r2SCAN+rVV10 gives SnTiS2Se2 (space group C2/m) (+1.6% (100) biaxial strain) an average DOS within approximately ±0.2 eV of the Fermi level of 0.198 states/eV per atom, a strain energy per atom of 4.319 meV atom⁻¹ and a ⟨σ_∥⟩ (tension positive) of 1.875 GPa.
optPBE-vdW predicts that In3CuCe4 (space group P4/mmm) has an average DOS within approximately ±0.2 eV of the Fermi level of 2.985 states/eV per atom.
GGA-PBEsol predicts that Al3GaMn (space group Imma) (+1.5% (001) biaxial strain) has an average DOS within approximately ±0.2 eV of the Fermi level of 0.422 states/eV per atom, an electron spin polarization in an energy window around E_F of -0.33 %, a highest spin moment of any atom of 0.732 μB, a strain energy per atom of 5.141 meV atom⁻¹ and a ⟨σ_∥⟩ (tension positive) of 3.588 GPa.
HSE06 gives Pt2LaCaSi4 (space group Amm2) (in the CaLaNi2Si4 lattice) an average DOS within approximately ±0.2 eV of the Fermi level of 0.282 states/eV per atom.
GGA-PBEsol gives MoPt2 (space group Immm) (+1% biaxial strain in the (010) plane) an average DOS within approximately ±0.2 eV of the Fermi level of 0.600 states/eV per atom, a Fermi velocity averaged over the Fermi surface of 5.355 10⁵ m/s, a strain energy per atom of 4.030 meV atom⁻¹ and a ⟨σ_∥⟩ (tension positive) of 4.192 GPa.
LDA predicts that Cr8Mo (space group I4/mmm) has an average DOS within approximately ±0.2 eV of the Fermi level of 0.730 states/eV per atom.
LDA predicts that AlY3N (space group Pm-3m) has an average DOS within approximately ±0.2 eV of the Fermi level of 0.377 states/eV per atom.
PBEsol+SOC gives UAsSe (space group P4/nmm) an average DOS within approximately ±0.2 eV of the Fermi level of 1.476 states/eV per atom, a highest spin moment of any atom of 1.638 μB and a magnitude of the largest atomic orbital magnetic moment of 2.171 μB. As measured, it has an ordered moment of 1.5 μB (ZrSiS type, for U).
HSE06 predicts that Co5Mn4 (space group I4/mmm) (+1.2% strain applied along the [100] axis) has an average DOS within approximately ±0.2 eV of the Fermi level of 0.220 states/eV per atom, an electron spin polarization in an energy window around E_F of -7.36 % and a highest spin moment of any atom of 3.788 μB.
LDA gives CaAuGe2 (space group Cmcm) (on the lattice of SrAuGe2) an average DOS within approximately ±0.2 eV of the Fermi level of 0.368 states/eV per atom.
WC predicts that Ag5Ge (space group R32) has an average DOS within approximately ±0.2 eV of the Fermi level of 0.278 states/eV per atom.
vdW-DF2 gives MoWSi3C5 (space group R3m) an average DOS within approximately ±0.2 eV of the Fermi level of 0.319 states/eV per atom.
GGA-PBEsol predicts that MoN (space group P63/mmc) has an average DOS within approximately ±0.2 eV of the Fermi level of 0.380 states/eV per atom.
GGA-PBEsol predicts that Ag2Cu3Pt2 (space group R3m) has an average DOS within approximately ±0.2 eV of the Fermi level of 0.358 states/eV per atom.
SOGGA predicts that Ga5FeZr (space group P4/mmm) has an average DOS within approximately ±0.2 eV of the Fermi level of 0.351 states/eV per atom.
LDA predicts that uranium arsenide (space group P63/mmc) (wurtzite starting geometry) has an average DOS within approximately ±0.2 eV of the Fermi level of 3.756 states/eV per atom, a Fermi velocity averaged over the Fermi surface of 0.630 10⁵ m/s, an electron spin polarization in an energy window around E_F of 87.88 %, a highest spin moment of any atom of 2.101 μB and a total energy with respect to the Pm-3m structure of 470.8 meV atom⁻¹. Measurements on UAs (Fm-3m) find an ordered moment of 2.2 μB (for U).
HSEsol predicts that Al3Cu2Au (space group P4/mmm) has an average DOS within approximately ±0.2 eV of the Fermi level of 0.146 states/eV per atom.
WC gives L10 NiPt (space group P4/mmm) (+1.2% biaxial strain in the (100) plane) an average DOS within approximately ±0.2 eV of the Fermi level of 1.576 states/eV per atom, a Fermi velocity averaged over the Fermi surface of 3.073 10⁵ m/s, an electron spin polarization in an energy window around E_F of -40.75 % and a highest spin moment of any atom of 0.663 μB. Measurements on unstrained Ni0.5Pt0.5 (alloy, Fm-3m) find an ordered moment of 0.28 μB (for Ni, magnetic diffuse neutron scattering).
LDA predicts that ZrSeTe (space group P21/m) (at p = 2 GPa) has an average DOS within approximately ±0.2 eV of the Fermi level of 0.240 states/eV per atom.
r²SCAN predicts that VMn2GaO6 (space group R3) has an average DOS within approximately ±0.2 eV of the Fermi level of 0.245 states/eV per atom, an electron spin polarization in an energy window around E_F of 100 % and a highest spin moment of any atom of 4.142 μB.
vdW-DF-C09 gives Nb4W5 (space group I4/mmm) (+3.6% uniaxial strain along [110]) an average DOS within approximately ±0.2 eV of the Fermi level of 0.572 states/eV per atom.
LDA gives Ni7Rh (space group Fm-3m) an average DOS within approximately ±0.2 eV of the Fermi level of 1.862 states/eV per atom, an electron spin polarization in an energy window around E_F of -53.95 % and a highest spin moment of any atom of 0.741 μB.
LDA gives CoIr2Mo (space group Amm2) an average DOS within approximately ±0.2 eV of the Fermi level of 0.836 states/eV per atom, an electron spin polarization in an energy window around E_F of 2.88 % and a highest spin moment of any atom of 0.350 μB.
r²SCAN gives Cd6Cu (space group R-3) an average DOS within approximately ±0.2 eV of the Fermi level of 0.285 states/eV per atom.
r2SCAN+rVV10 gives AlB4N2P3 (space group R3m) an average DOS within approximately ±0.2 eV of the Fermi level of 0.124 states/eV per atom.
LDA gives AlNi2Ca (space group P4/mmm) an average DOS within approximately ±0.2 eV of the Fermi level of 0.544 states/eV per atom.
r²SCAN predicts that TaW5Cr (space group Fmm2) has an average DOS within approximately ±0.2 eV of the Fermi level of 0.441 states/eV per atom.
SCAN gives CrNb3C3 (space group R3m) an average DOS within approximately ±0.2 eV of the Fermi level of 0.271 states/eV per atom.
rSCAN predicts that cubic perovskite NbSrO3 has an average DOS within approximately ±0.2 eV of the Fermi level of 0.243 states/eV per atom.
r2SCAN+rVV10 predicts that TaMoCo3Ni3 (space group Amm2) has an average DOS within approximately ±0.2 eV of the Fermi level of 0.623 states/eV per atom.
HSE06 gives Co3FeNi4 (space group Cm) an average DOS within approximately ±0.2 eV of the Fermi level of 0.310 states/eV per atom, an electron spin polarization in an energy window around E_F of -36.65 % and a highest spin moment of any atom of 3.223 μB.
HSE06 predicts that NiFe3 (space group P2/m) has an average DOS within approximately ±0.2 eV of the Fermi level of 0.311 states/eV per atom, an electron spin polarization in an energy window around E_F of -36.98 % and a highest spin moment of any atom of 2.907 μB.